crystal & space group & method & remark & result & experiment \\
\hline
stannite Cu2CoGeSe4 & - & HSE06 & - & theoretical smallest direct gap 1.33 eV & - \\
triclinic C30H24N4 & P-1 & r2SCAN+rVV10 & - & theoretical smallest direct gap 2.24 eV & - \\
DyTmO2(CN2) & P3m1 & HSE06 & 4f levels left out & theoretical smallest direct gap 5.23 eV & - \\
rhombohedral Ag2IrCl6 & R-3 & HSE06 & - & theoretical smallest direct gap 0.27 eV & - \\
triclinic Tl2AgNp2Se6 & P-1 & HSE06 & - & theoretical smallest direct gap 0.43 eV & - \\
Rb2KCrI6 & R-3 & HSE06 & - & theoretical smallest direct gap 2.19 eV; theoretical fundamental gap including spin–orbit effects 1.81 eV & - \\
rhombohedral K2BaHgCl6 & R3 & HSE06 & - & theoretical smallest direct gap 4.58 eV; theoretical fundamental gap including spin–orbit effects 4.30 eV; theoretical SOC-corrected minimum direct gap 4.55 eV & - \\
trigonal CsAgAl2Br8 & P-3 & HSE06 & - & theoretical smallest direct gap 4.59 eV; theoretical fundamental gap including spin–orbit effects 4.46 eV & - \\
tetragonal RaSr2CoO5 & I4/mcm & HSE06 & - & theoretical smallest direct gap 1.55 eV; theoretical fundamental gap including spin–orbit effects 1.52 eV & - \\
Ba2YTaO6 & I4/m & r²SCAN & - & theoretical smallest direct gap 4.09 eV; theoretical fundamental gap including spin–orbit effects 4.02 eV & Ba2YTaO6 (Fm-3m): band gap 4.6 eV (powder, diffuse reflectance) \\
MgZrO3 & R-3 & HSE06 & - & theoretical smallest direct gap 6.25 eV; theoretical fundamental gap including spin–orbit effects 6.23 eV & - \\
CaB2O(OH)6·2H2O & P-1 & HSE06 & - & theoretical smallest direct gap 7.33 eV; theoretical fundamental gap including spin–orbit effects 7.27 eV & - \\
cubic CaUF6 & Fm-3m & HSE06 & - & theoretical smallest direct gap 3.62 eV & - \\
orthorhombic ScAlSe3 & Ama2 & HSE06 & - & theoretical smallest direct gap 2.39 eV; theoretical fundamental gap including spin–orbit effects 2.32 eV & - \\
K2Ba(NO2)4 & C2/m & r²SCAN & - & theoretical smallest direct gap 2.64 eV & - \\
triclinic C17H13NO3 & P-1 & r2SCAN+rVV10 & - & theoretical smallest direct gap 2.62 eV & - \\